DFT results

As measured, unstrained Re (P63/mmc) has a density of 21.02 g/cm³ (given as specific gravity). As measured, unstrained Re (hcp, P63/mmc) has a = 2.761, c = 4.458 Å (X-ray diffraction). DFT (PBE) gives hcp Re (+2% biaxial strain in the (11-20) plane) a lattice constant a of 2.806 Å, a lattice constant c of 4.571 Å, a density of 20.19 g/cm³, a mean distance to the nearest neighbour of 2.733 Å, a shortest distance from Re to its first shell of neighbours of 2.733 Å and a longest distance from Re to its first shell of neighbours of 2.806 Å.

DFT (PBEsol) predicts that Co2Ni3Cu2 (Cm, no. 8) has a lattice constant a of 8.198 Å, a lattice constant b of 2.460 Å, a lattice constant c of 7.427 Å, a density of 9.385 g/cm³, a mean distance to the nearest neighbour of 2.429 Å and a β of the conventional cell of 95.86 °.

DFT (PBEsol) predicts that In3GaP3As (R3m, no. 160) (+2% biaxial strain in the (0001) plane) has a lattice constant a of 4.197 Å, a lattice constant c of 40.01 Å, a density of 4.749 g/cm³, a mean distance to the nearest neighbour of 2.504 Å, a shortest distance from P to its first shell of neighbours of 2.358 Å and a longest distance from P to its first shell of neighbours of 2.561 Å.

DFT (PBE) predicts that GaAl2PAs2 (P3m1) has a lattice constant a of 4.003 Å, a lattice constant c of 9.802 Å, a density of 3.717 g/cm³ and a mean distance to the nearest neighbour of 2.434 Å.

In the lab, unstrained La3Si2 (P4/mbm) shows a = 7.87, c = 4.5 Å and a density of 5.633 g/cm³ (X-ray). DFT (r2SCAN) gives La3Si2 (P4/mbm, no. 127) (-0.8% biaxial strain in the (001) plane) a lattice constant a of 7.873 Å, a lattice constant c of 4.508 Å, a density of 5.620 g/cm³, a mean distance to the nearest neighbour of 2.896 Å, a shortest distance from Si to its first shell of neighbours of 2.415 Å and a longest distance from Si to its first shell of neighbours of 2.415 Å.

DFT (PBEsol) predicts that SnSiO4 (C2, no. 5) (-0.75% uniaxial strain along [010]) has a lattice constant a of 5.262 Å, a lattice constant b of 9.241 Å, a lattice constant c of 8.930 Å, a density of 3.225 g/cm³, a mean distance to the nearest neighbour of 1.700 Å and a shortest distance from Sn to its first shell of neighbours of 1.917 Å.

DFT (PBE) predicts that CaMgCo2Al8 (Cmmm, no. 65) has a lattice constant a of 7.944 Å, a lattice constant b of 14.20 Å, a lattice constant c of 3.794 Å, a density of 3.089 g/cm³, a mean distance to the nearest neighbour of 2.524 Å and a shortest distance from Co to its first shell of neighbours of 2.276 Å.

As measured, ZrO2 (monoclinic (baddeleyite), P21/c) has a = 5.145, b = 5.208 Å (on the paper's own axes). As measured, unstrained ZrO2 (monoclinic baddeleyite, P21/c) has a density of 5850 kg/m³, or 5.85 g/cm³ (298 K). DFT (PBEsol) gives monoclinic ZrO2 (-1% uniaxial strain along [001]) a lattice constant a of 5.128 Å, a lattice constant b of 5.234 Å, a lattice constant c of 5.244 Å, a density of 5.894 g/cm³, a mean distance to the nearest neighbour of 2.086 Å and a shortest distance from Zr to its first shell of neighbours of 2.056 Å.

DFT (PBE) gives Ho3Mn4Sn4 (Immm, no. 71) a lattice constant a of 3.642 Å, a lattice constant b of 4.580 Å and a lattice constant c of 28.88 Å.

Experiment gives NbGa3 (I4/mmm) at ambient pressure a = 3.803 Å. DFT (PBEsol) predicts that D022 NbGa3 (at 10 GPa) has a lattice constant a of 3.699 Å, a lattice constant c of 8.478 Å, a density of 8.648 g/cm³, a mean distance to the nearest neighbour of 2.616 Å, a shortest distance from Ga to its first shell of neighbours of 2.616 Å and a longest distance from Ga to its first shell of neighbours of 2.813 Å.

DFT (PBE) predicts that Y3TlZnP4 (P-43m, no. 215) has a lattice constant a of 6.488 Å, a density of 4.016 g/cm³, a mean distance to the nearest neighbour of 2.640 Å, a shortest distance from Zn to its first shell of neighbours of 2.495 Å and a longest distance from Zn to its first shell of neighbours of 2.495 Å.

DFT (PBE) gives InGa2PAs2 (Imm2, no. 44) a lattice constant a of 4.114 Å, a lattice constant b of 12.29 Å, a lattice constant c of 5.823 Å, a density of 4.906 g/cm³ and a mean distance to the nearest neighbour of 2.452 Å.

PBE+D3(BJ) gives InGa3Se4 (P3m1, no. 156) a lattice constant a of 3.832 Å, a lattice constant c of 16.19 Å, a density of 5.159 g/cm³ and a mean distance to the nearest neighbour of 2.517 Å.

DFT (PBEsol) gives YSc2AlN4 (Cm, no. 8) (Cm order with 46% unlike pairs) a lattice constant a of 10.51 Å, a lattice constant b of 3.165 Å, a lattice constant c of 5.533 Å, a density of 4.787 g/cm³ and a mean distance to the nearest neighbour of 2.177 Å.

DFT (r2SCAN) predicts that TaNbO5 (Cm, no. 8) has a lattice constant a of 12.97 Å, a lattice constant b of 3.835 Å, a lattice constant c of 3.923 Å, a density of 6.024 g/cm³, a mean distance to the nearest neighbour of 1.876 Å and a β of the conventional cell of 90.58 °.

DFT (PBEsol) predicts that CoPtNi2 (Pmmm, no. 47) has a lattice constant a of 2.588 Å, a lattice constant b of 3.516 Å, a lattice constant c of 5.149 Å, a density of 13.16 g/cm³ and a mean distance to the nearest neighbour of 2.460 Å.